{"formula": "monoclinic In2Ga2PSbAs2", "sg": "C2", "case": "pressurized to 6 GPa", "xc": "PBE+D3", "calculated energy gap [eV]": 0.37}
{"formula": "monoclinic Ag2PbO2", "sg": "C2/c", "xc": "r2SCAN", "a [Å]": 8.671, "b-axis lattice constant [Å]": 8.898, "unit-cell parameter c [Å]": 6.089, "density [g/cm^3]": 8.546, "average nearest-neighbour interatomic distance [Å]": 2.124, "conventional unit cell angle β [degrees]": 131.2, "expt.": "b = 8.704 Å (crystal structure refinement, on the paper's own axes)"}
{"formula": "cubic Mg4Te3Se", "sg": "P-43m", "xc": "revTPSS", "atomic volume [A^3/atom]": 32.0}
{"formula": "orthorhombic W3GeV5", "sg": "Fmm2", "xc": "r2SCAN", "electronic density of states near the Fermi level (within about 0.2 eV) [states/eV per atom]": 0.944}